B20 RuGe (P213); HSE03 (remark: doubtful: the step to a band edge, which was taken from another method's bands, may not hold here); calculated VBM–CBM gap 0.39 eV; vs measured: band gap = 0.15 eV (B20 cubic, ceramic, electrical resistivity)
Si₃CGe₂ (P3m1, No. 156), neutral vacancy on the silicon sublattice (next to 4 Ge), pure-element reservoirs, 24-atom supercell; r2SCAN meta-GGA (remark: doubtful: it includes the strain energy of another functional's geometry); E_form 1.68 eV
ordered Sn₀.₁₂₅Si₀.₃₇₅Ge₀.₅ (Amm2, No. 38); MACE-MPA-0 (machine-learned potential); V/N 23.4 Å3/atom
WMo3N4 (P-3m1), neutral N vacancy (next to 3 Mo and 3 W), 32-atom cell; DFT (PBEsol); average outward movement of the atoms coordinating the defect site -0.014 Å; largest displacement of a host atom 0.063 Å